## Na2PtO6 [R-3], at 6 GPa
HSE06@PBE results
calculated direct gap E$_g$,dir: 3.560 eV

## Si5C4Ge [I-4], +0.5% biaxial strain in the (001) plane
GGA-PBE results
lowest optical-branch frequency at the BZ center (negative for an imaginary mode): 218.5 cm^-1

## FeCo$_2$NiB$_4$ [Pm], at p = 8 GPa
LDA results
remark: doubtful
average DOS within approximately ±0.2 eV of the Fermi level: 0.278 states/eV per atom

## Si3GeSn2 [Imm2], -0.8% uniaxial strain along [001]
r²SCAN results
mean atomic volume: 24.9 A^3/atom

## PtAg$_6$CuAl$_8$ [Pmmm], in the PtNi$_6$CuAl$_8$ lattice
GGA-PBE results
calculated energy band gap: 0.00 eV

## AgSe [Cccm]
GGA-PBEsol results
remark: doubtful: it includes the strain energy of another functional's geometry
total energy with respect to the C2/c structure: 32.64 meV/atom

## ScGa$_2$AlO$_6$ [R3]
r²SCAN results
remark: doubtful
hole effective mass m$_h$* harmonically averaged over directions: 2.072 mₑ

## InBN$_2$ [P3m1]
GGA-PBEsol results
remark: doubtful
total (electronic + ionic) dielectric constant: 24.4

## BaAl$_2$ZrO$_6$ [I-42m]
GGA-PBEsol results
calculated direct gap E$_g$,dir: 3.017 eV

## BiRuFe$_2$O$_6$ [R3]
GGA-PBEsol results
average DOS within approximately ±0.2 eV of the Fermi level: 0.537 states/eV per atom
spin polarization near E$_F$: -80.95 %
maximum site-projected spin moment: 3.552 μB

## LuTaO$_4$ [P-4m2], at p = 5 GPa
PET-OMAD-S+D3(BJ) (machine-learned potential) results
remark: without LO-TO splitting
maximum zone-center phonon frequency (no LO-TO splitting): 676 cm^-1

## SnC [P6$_3$mc]
GGA-PBEsol results
remark: without LO-TO splitting
maximum zone-center phonon frequency (no LO-TO splitting): 647 cm^-1

## CrVO4-type FePO$_4$, (001) plane strained biaxially by -2%
GGA-PBE results
maximum site-projected spin moment: 4.001 μB
strain energy per atom: 7.157 meV/atom
direction-averaged in-plane stress σ$_{ip}$ (positive for tension): -4.820 GPa
experiment: FePO4 (Pnma): ordered moment 4.15 μB (for Fe, at 2 K, by neutron diffraction, on a powder)

## Ir$_2$NiCoAl$_4$ [Cmmm]
GGA-PBEsol results
formation enthalpy: -0.79 eV atom⁻¹

## Co$_4$GeSi$_3$ [R3], under +2.25% shear between [11-20] and [0001]
GFN1-xTB (tight binding) results
strain energy per atom: 1.447 meV/atom
shear stress τ: 1.788 GPa

## Al$_3$P$_2$As [Imm2], (001) plane strained biaxially by +2.4%
LDA results
strain energy per atom: 8.606 meV/atom
direction-averaged in-plane stress σ$_{ip}$ (positive for tension): 2.729 GPa

## Sr$_2$RuNbO$_6$ [I4/m], (001) plane strained biaxially by -0.8%
GGA-PBEsol results
mean atomic volume: 12.2 A^3/atom

## Ge$_3$Si$_3$N$_8$ [C2], (001) plane strained biaxially by -0.8%
GGA-PBEsol results
mean atomic volume: 10.3 A^3/atom

## α-PbO2-type SnO2 [Pbcn]
GGA-PBEsol results
remark: doubtful
direction-averaged optical dielectric constant: 4.783
isotropically averaged refractive index n(λ → ∞): 2.187
experiment: SnO2 (rutile, P42/mnm): electronic permittivity 3.92 (low temperature), refractive index 2 (approximate)

## Cd$_3$Zn$_2$Se$_5$ [R3m], (11-20) plane strained biaxially by +1%
r²SCAN results
mean atomic volume: 26.6 A^3/atom

## cubic InN, (001) plane strained biaxially by -3%
LDA results
strain energy per atom: 13.09 meV/atom
direction-averaged in-plane stress σ$_{ip}$ (positive for tension): -4.720 GPa

## ZnHgSTe [Pmm2], under +3% shear between [100] and [001]
Stillinger-Weber (force field) results
lowest optical-branch frequency at the BZ center (negative for an imaginary mode): 83.44 cm^-1

## Sr$_2$HfTiO$_6$ [P4/mmm], [100] axis strained uniaxially by +1%
GLLB-SC results
remark: doubtful
hole effective mass m$_h$* harmonically averaged over directions: 1.392 mₑ

## WMoN$_2$ [Pmma]
SevenNet-l3i5 (machine-learned potential) results
lowest optical-branch frequency at the BZ center (negative for an imaginary mode): -91.39 cm^-1

## Cd4S2SeTe [Cm]
LDA results
calculated energy band gap: 0.22 eV

## shandite Co$_3$In$_2$S$_2$
PET-OMat-S (machine-learned potential) results
mean atomic volume: 15.9 A^3/atom
experiment: volume 15.93 Å³/atom (diffraction)

## Ga$_4$Al$_2$P$_5$As [Cm], (001) plane strained biaxially by -1%
GGA-PBEsol results
unit-cell parameter a: 14.24 Å
lattice parameter b: 3.829 Å
unit cell dimension c: 9.306 Å
density: 3.825 g/cc
nearest-neighbor distance averaged over all atoms: 2.354 Å
shortest Al–X distance (X in the first shell): 2.344 Å

## Sn$_2$Ge$_2$SSe$_3$ [Pm], under +2.25% shear between [001] and [100]
rVV10 results
m$_e$*: 0.33 mₑ

## hcp Re [P63/mmc], at 2.5 GPa
r²SCAN results
unit-cell parameter a: 2.751 Å
unit cell dimension c: 4.460 Å
density: 21.16 g/cc
nearest-neighbor distance averaged over all atoms: 2.738 Å
shortest Re–X distance (X in the first shell): 2.738 Å
distance from rhenium to the furthest atom in its first coordination sphere: 2.751 Å
experiment: Re (P63/mmc) at ambient pressure: a = 2.76, c = 4.458 Å (powder X-ray diffraction), density 21.02 g/cm³ (at STP)

## NaZnVO$_4$ [Cmcm]
GGA-PBEsol results
formation enthalpy: -2.02 eV atom⁻¹

## zinc-blende VN [F-43m]
LDA results
remark: doubtful
mean atomic volume: 10.3 A^3/atom
experiment: VN (Fm-3m): volume 8.82 Å³/atom (293 K, diffraction)

## GaIn$_3$O$_6$ [Cm], +2.4% biaxial strain in (001), no Poisson relaxation
GGA-PBE results
nearest-neighbor distance averaged over all atoms: 2.044 Å
shortest In–X distance (X in the first shell): 2.073 Å
distance from indium to the furthest atom in its first coordination sphere: 2.601 Å